{"formula": "Sr2Ca2Bi2Se", "sg": "I4/mmm", "case": "at 1 GPa", "xc": "HSE06", "computed smallest direct gap [eV]": 0.971}
{"formula": "Al4CO4", "sg": "Cmc21", "case": "+1.5% uniaxial strain along [001], other dimensions held", "xc": "r2SCAN+D4", "energy relative to the unstrained cell [meV/atom]": 1.704, "uniaxial stress, positive in tension [GPa]": 3.288}
{"formula": "LiAlSnSe4", "sg": "I-4", "xc": "HSE06", "computed band gap [eV]": 2.7}
{"formula": "Ba4Hf3O10", "sg": "I4/mmm", "case": "ε_[001] = -1%, uniaxial", "xc": "PBEsol", "volume [Å³/atom]": 15}
{"formula": "Ca2Co3Cd", "sg": "R-3m", "case": "120-degree spin ordering", "xc": "HSE06", "remark": "doubtful", "energy relative to the parallel start [meV per Co atom]": 214.7}
{"formula": "Cd3Be2Se4Te", "sg": "Imm2", "xc": "r2SCAN+D3(BJ)-ATM+SOC", "energy of formation [eV/atom]": -0.7}
{"formula": "CaBi2O6", "sg": "P-31m", "case": "-0.5% equibiaxial strain in (10-10)", "xc": "HSE06", "mean electron mass [m_e]": 0.37}
{"formula": "SrAu2S2", "sg": "P-3m1", "xc": "MS0", "energy of formation [eV/atom]": -0.7}
{"formula": "MgTi3Ir2NiIn2", "sg": "Amm2", "xc": "r2SCAN+rVV10", "volume [Å³/atom]": 16}
{"formula": "In2TeSe", "sg": "P3m1", "case": "ordered P3m1 structure with 17% unlike-atom pairs", "xc": "TM", "computed band gap [eV]": 0.4}
{"formula": "RbScS2", "sg": "P63/mmc", "xc": "WC", "remark": "doubtful: it includes the strain energy of another functional's geometry", "energy of formation [eV/atom]": -2.0}
{"formula": "Cr4ZrSe8", "sg": "P-3m1", "case": "+2.25% (0001) biaxial strain, out-of-plane dimension fixed", "xc": "r²SCAN", "density of states within about 0.4 eV of the Fermi level [states/eV per atom]": 0.297, "spin polarisation near the Fermi level [%]": 57.92, "largest spin moment on one atom [μB]": 2.849}
{"formula": "NiGaSi2O6", "sg": "R3", "case": "ordered R3 structure with 46% unlike-atom pairs", "xc": "vdW-DF2", "net moment [μB/atom]": 0.1}
{"formula": "SnTe", "case": "sheet", "xc": "PBEsol", "electron affinity [eV]": 3.4}
{"formula": "C16H8F6O6S2", "sg": "P-1", "case": "pressure: 3 GPa", "xc": "r2SCAN+D3(BJ)", "remark": "doubtful: the cell isn't fully relaxed", "volume [Å³/atom]": 10, "expt.": "C16H8F6O6S2 (P-1) at ambient pressure: volume = 11.34 Å³/atom (100 K, diffraction)"}
{"formula": "TiRu3", "sg": "I4/mmm", "case": "fixed TiAl3 cell", "xc": "PBEsol", "density of states within about 0.2 eV of the Fermi level [states/eV per atom]": 1.355, "mean Fermi velocity [10⁵ m/s]": 2.942, "shear modulus (Hill average) [GPa]": 65.47, "Young's modulus (Hill average) [GPa]": 171.6, "elastic constant C11 [GPa]": 227.9, "elastic constant C12 [GPa]": 178.9}
{"formula": "CsFeSb", "sg": "P4/nmm", "case": "pressure: 2 GPa", "xc": "PBEsol", "volume [Å³/atom]": 27}
{"formula": "VMn2", "sg": "I4/mmm", "xc": "r²SCAN", "volume [Å³/atom]": 11}
{"formula": "CoAgAl2", "sg": "Fm-3m", "xc": "PBEsol", "volume [Å³/atom]": 14}
{"formula": "ScInS3", "sg": "P2/m", "xc": "BLYP", "mean electron mass [m_e]": 0.46}
{"formula": "C30H18", "sg": "C2/c", "case": "pressure: 8 GPa", "xc": "rVV10", "volume [Å³/atom]": 8, "expt.": "C30H18 (C2/c) at ambient pressure: volume = 10.65 Å³/atom (296 K, diffraction)"}
{"formula": "cubic CaTiO3", "sg": "Pm-3m", "xc": "WC", "volume [Å³/atom]": 11, "expt.": "CaTiO3 (Pnma): volume = 11.17 Å³/atom (298 K, diffraction)"}
{"formula": "PN2F5", "sg": "P1", "xc": "rev-vdW-DF2", "computed smallest direct gap [eV]": 7.578}
{"formula": "Ga6PAs5", "sg": "C2", "xc": "GFN1-xTB (tight binding)", "volume [Å³/atom]": 24}
{"formula": "CdYCu4", "sg": "F-43m", "xc": "PBEsol", "lowest optical phonon at the zone centre (negative if imaginary) [cm⁻¹]": 113.7}
{"formula": "B2 RuGa", "sg": "Pm-3m", "case": "-1.5% equibiaxial strain in (001)", "xc": "GW (G₀W₀@PBEsol)", "density of states within about 0.2 eV of the Fermi level [states/eV per atom]": 0.830, "mean Fermi velocity [10⁵ m/s]": 5.290}
{"formula": "Ti2FeCo2", "sg": "Immm", "case": "ε_[001] = +1%, uniaxial", "xc": "EAM (force field)", "energy relative to the unstrained cell [meV/atom]": 0.627, "uniaxial stress, positive in tension [GPa]": 1.426}
{"formula": "Zr5Ru4In", "sg": "P4/mmm", "case": "ε_[100] = +1.2%, uniaxial", "xc": "HSE06", "energy relative to the unstrained cell [meV/atom]": 2.219, "uniaxial stress, positive in tension [GPa]": 3.286}
{"formula": "BaFe2Si", "sg": "P63/mmc", "xc": "r²SCAN", "remark": "doubtful; without LO-TO splitting", "top optical phonon [cm-1]": 378}
{"formula": "Hf6PdSn", "sg": "P3", "case": "fixed Ti6PdSn cell", "xc": "PBEsol", "computed band gap [eV]": 0.0}
{"formula": "Au3CuInBi", "sg": "P3m1", "case": "fixed Ni3CuInBi cell", "xc": "TM", "density of states within about 0.2 eV of the Fermi level [states/eV per atom]": 0.251}
{"formula": "ScRhCoGe", "sg": "F-43m", "case": "pressure: 15 GPa", "xc": "LDA", "density of states within about 0.2 eV of the Fermi level [states/eV per atom]": 0.713, "mean Fermi velocity [10⁵ m/s]": 2.900, "spin polarisation near the Fermi level [%]": 14.16, "largest spin moment on one atom [μB]": 0.490}